{"formula": "anatase titania(100) slab", "case": "3.8 Å thick", "experimental value": "TiO2 (anatase, I41/amd): electron affinity 4.1 eV (conduction band minimum relative to vacuum)", "xc": "GGA-PBEsol", "CBM depth below vacuum [eV]": 4.82}
{"formula": "O4Pb3Sn", "sg": "I4mm, #107", "case": "2D form, 1-layer slab", "xc": "LDA", "remark": "doubtful", "CBM depth below vacuum [eV]": 1.96}
{"formula": "cubic diamond (carbon)", "case": "(111) surface plane, 10.3 Å slab, dangling bonds saturated with H", "xc": "GGA-PBEsol", "CBM depth below vacuum [eV]": 0.77}
{"formula": "ordered AlP0.6As0.4(100) slab", "sg": "Imm2, #44", "case": "7.9 Å thick", "xc": "RPBE", "CBM depth below vacuum [eV]": 4.19}
{"formula": "N3Sc2Y(010) slab", "sg": "Immm, #71", "case": "9.3 Å thick", "xc": "HSE03", "CBM depth below vacuum [eV]": 2.84}
{"formula": "ordered GaSe0.5S0.5", "sg": "R3m, #160", "case": "2D form, 1-layer slab", "xc": "HSE06@PBE", "remark": "doubtful", "CBM depth below vacuum [eV]": 3.43}
{"formula": "alpha-gallium(III) nitride(10-10) slab", "case": "5.5 Å thick", "experimental value": "electron affinity 4.06 eV ((10-10) face, scanning tunnelling spectroscopy in vacuum)", "xc": "GGA-PBE", "CBM depth below vacuum [eV]": 3.77}
{"formula": "CdPbTe2", "sg": "R3m, #160", "case": "2D form, layer count 2", "xc": "r²SCAN", "remark": "doubtful", "CBM depth below vacuum [eV]": 4.24}